DFT results

Crystal; Space group; Case; Method; Cell volume per atom [Å³/atom]; observed
MgCrO4; No. 63; -; optPBE-vdW; 12.4; volume 11.78 Å³/atom (diffraction)
BaSr3O4; No. 221; (001)-plane biaxial strain: +2%; HISS; 18.6; -
TiNb3; Fm-3m; -; r2SCAN; 17.7; -
In4NAs3; Amm2; -; r2SCAN+SOC; 24.8; -
Li3Tl2Br5; No. 12; (001)-plane biaxial strain: +1%; r2SCAN; 28.1; -
MgAl2O4; Cmcm; +1.5% uniaxial strain along [100]; rigid-ion Morse (force field); 8.6; unstrained MgAl2O4 (Fd-3m): volume 9.42 Å³/atom (diffraction)
Ba2CuPdSn6; No. 38; -; PBEsol; 26.2; -
BaAs2; No. 11; -; r2SCAN; 29.3; BaAs2 (Pc): volume 28.99 Å³/atom (diffraction)
Na2CdCl4; No. 65; -; WC; 25.1; -
SnTiGe2Te2; P4mm; +1.2% uniaxial strain along [001]; HSE06; 22.4; -
In3SbSe2; No. 139; uniaxial strain ε = +0.8% along [110]; LDA; 25.0; -
TaSbO5; No. 85; -; PBEsol; 13.4; -
Ca2ClFAt2; No. 115; -; HSE06+D3; 29.6; -
AlLaSn; No. 139; -; SevenNet-0 (machine-learned potential); 26.7; -
LiNbCoAl; No. 216; -; HSE06; 12.7; -
Ga3B2As4Sb; No. 160; -; r2SCAN; 20.0; -
LaYHgZn; F-43m; -; PBEsol+SOC; 25.2; -
WSi2C3; P3m1; -; optB88-vdW; 11.4; -
Mg3ZnO4; No. 123; uniaxial strain ε = -4.5% along [100]; PET-MAD-S 1.6 (machine-learned potential); 9.1; -
Ru3Rh; No. 221; -; LDA; 13.1; -
Ba3PbSn2O9; No. 164; -; SevenNet-0 (machine-learned potential); 15.3; -
Ba2CdB2O6; C2/m; +1% uniaxial strain along [010]; LDA; 12.9; -
ZrGeO4; No. 88; (001)-plane biaxial strain: -1.5%; PET-MAD-S 1.6 (machine-learned potential); 10.3; unstrained ZrGeO4 (I41/a): volume 10.41 Å³/atom (diffraction)
Ta2CrFe; Fm-3m; -; TM; 14.2; -
Au2Ag3; No. 12; -; r2SCAN; 17.4; -
BaCa2Mg; Fm-3m; -; LDA+SOC; 34.5; -
FrPdSe2; No. 63; -; HISS; 41.6; -
NbNi2Al3; No. 123; -; r2SCAN-L; 13.3; -
MgSn8; I4/mmm; -; N12; 25.4; -
Hf3VPt4; No. 107; -; r2SCAN; 17.6; -
Ga3B2As5; R3m; -; PET-OMat-S (machine-learned potential); 19.7; -
Ti4CoCuAl4; Amm2; -; LDA; 14.1; -